DFT results

[r2SCAN] Hf₅TiS₆ (space group P-62m) (remark: without LO-TO splitting): highest-frequency Γ mode without LO–TO splitting = 361 cm⁻¹
[PBEsol] MgVO₃ (space group Cmcm), ε = -3% along [001], all other strain components zero (remark: without LO-TO splitting): highest-frequency Γ mode without LO–TO splitting = 998 cm⁻¹
[HSE03] Pb₂VO₄ (space group I4/mmm), cell parameters taken from Ba₂VO₄ (remark: without LO-TO splitting): highest-frequency Γ mode without LO–TO splitting = 600 cm⁻¹
[HSE06] LaInSe2 (space group Pmn21) (remark: without LO-TO splitting): highest-frequency Γ mode without LO–TO splitting = 202 cm⁻¹
[r2SCAN] Al₆As₅Sb (space group P-4m2) (remark: without LO-TO splitting): highest-frequency Γ mode without LO–TO splitting = 386 cm⁻¹
[r2SCAN] V₂Mn (space group I4/mmm), -1.5% biaxial strain parallel to (110), zero out-of-plane strain (remark: without LO-TO splitting): highest-frequency Γ mode without LO–TO splitting = 384 cm⁻¹
[r2SCAN] Ga₄NP₂As (space group Cm) (remark: without LO-TO splitting): highest-frequency Γ mode without LO–TO splitting = 568 cm⁻¹
[HSE06] D022 niobium trialuminide, (110) in-plane biaxial strain of -0.8% (remark: without LO-TO splitting): highest-frequency Γ mode without LO–TO splitting = 379 cm⁻¹
[r2SCAN] Ga₃Al₂AsSb₄ (space group R3m) (remark: without LO-TO splitting): highest-frequency Γ mode without LO–TO splitting = 332 cm⁻¹
[r²SCAN+D3(BJ)] K₂LaYO₄ (space group P2/m) (remark: without LO-TO splitting): highest-frequency Γ mode without LO–TO splitting = 492 cm⁻¹
[PET-OMat-S (machine-learned potential)] FeCo2Ga (space group Fm-3m), +0.8% biaxial strain in the (001) plane (remark: without LO-TO splitting): highest-frequency Γ mode without LO–TO splitting = 249 cm⁻¹
[PET-MAD-S 1.6+D3(BJ) (machine-learned potential)] ordered AuBr₀.₅I₀.₅ (space group P-42₁m), [110] axis strained uniaxially by +0.5% (remark: without LO-TO splitting): highest-frequency Γ mode without LO–TO splitting = 229 cm⁻¹
[PBEsol] ZrO2 (space group P42/nmc), -1% biaxial strain in the (100) plane (remark: without LO-TO splitting): highest-frequency Γ mode without LO–TO splitting = 656 cm⁻¹ [observed: unstrained ZrO2 (tetragonal, P42/nmc): highest zone-centre phonon 648 cm⁻¹ (powder, Raman spectroscopy)]
[PBEsol] NbRuZn₂ (space group P4/mmm) (remark: without LO-TO splitting): highest-frequency Γ mode without LO–TO splitting = 266 cm⁻¹
[MACE-MPA-0 (machine-learned potential)] ZnIn₂SiO₆ (space group R3) (remark: without LO-TO splitting): highest-frequency Γ mode without LO–TO splitting = 672 cm⁻¹
[LDA+SOC] KIF2 (space group P63/mmc), -3% biaxial strain in the (10-10) plane (remark: without LO-TO splitting): highest-frequency Γ mode without LO–TO splitting = 489 cm⁻¹
[LDA] ZrRuRhGa (space group F-43m) (remark: without LO-TO splitting): highest-frequency Γ mode without LO–TO splitting = 219 cm⁻¹
[GFN1-xTB (tight binding)] In5NP3As (space group Imm2), -3% uniaxial strain along [100] (remark: without LO-TO splitting): highest-frequency Γ mode without LO–TO splitting = 395 cm⁻¹
[vdW-DF] Ta₂P₃ (space group P-6m2) (remark: without LO-TO splitting): highest-frequency Γ mode without LO–TO splitting = 489 cm⁻¹
[r2SCAN] LiLa2NbO6 (space group P21/c), -1% biaxial strain in the (001) plane (remark: without LO-TO splitting): highest-frequency Γ mode without LO–TO splitting = 723 cm⁻¹
[PBEsol] Cs₅AgCl₄ (space group I4/mmm), ε = +1.6% along [001], all other strain components zero (remark: without LO-TO splitting): highest-frequency Γ mode without LO–TO splitting = 126 cm⁻¹
[PBEsol] chalcopyrite silver gallium selenide, under 6 GPa (remark: without LO-TO splitting): highest-frequency Γ mode without LO–TO splitting = 273 cm⁻¹ [observed: AgGaSe2 (I-42d) at ambient pressure: highest zone-centre phonon 252.1 cm⁻¹ (polarised infrared spectroscopy)]
[PBEsol] Ru₃Ni₂Al₅ (space group P2/m) (remark: without LO-TO splitting): highest-frequency Γ mode without LO–TO splitting = 430 cm⁻¹
[PET-OMat-S (machine-learned potential)] Rb₂AuBr (space group R3m) (remark: without LO-TO splitting): highest-frequency Γ mode without LO–TO splitting = 93 cm⁻¹
[PBEsol] Ni₅AuSn₆ (space group R-3), under 4 GPa (remark: without LO-TO splitting): highest-frequency Γ mode without LO–TO splitting = 274 cm⁻¹
[HSE06] Pd2ZnAl (space group P4/mmm) (remark: without LO-TO splitting): highest-frequency Γ mode without LO–TO splitting = 293 cm⁻¹
[HISS] Hf2Ge (space group I4/mcm) (remark: without LO-TO splitting): highest-frequency Γ mode without LO–TO splitting = 254 cm⁻¹
[PBEsol] Cu₂CdSiSe₄ (space group I-42m) (remark: without LO-TO splitting): highest-frequency Γ mode without LO–TO splitting = 401 cm⁻¹
[PET-OMat-S (machine-learned potential)] Sc₄PtAg₃ (space group P4/mmm) (remark: without LO-TO splitting): highest-frequency Γ mode without LO–TO splitting = 234 cm⁻¹
[PBEsol] baddeleyite-type TaNO (remark: without LO-TO splitting): highest-frequency Γ mode without LO–TO splitting = 827 cm⁻¹ [observed: highest zone-centre phonon 835 cm⁻¹ (powder, Raman at ambient conditions)]
[r2SCAN] BaPd2Ag4 (space group I4/mmm) (remark: without LO-TO splitting): highest-frequency Γ mode without LO–TO splitting = 175 cm⁻¹
[PBEsol] In₄AuCu (space group I422) (remark: without LO-TO splitting): highest-frequency Γ mode without LO–TO splitting = 177 cm⁻¹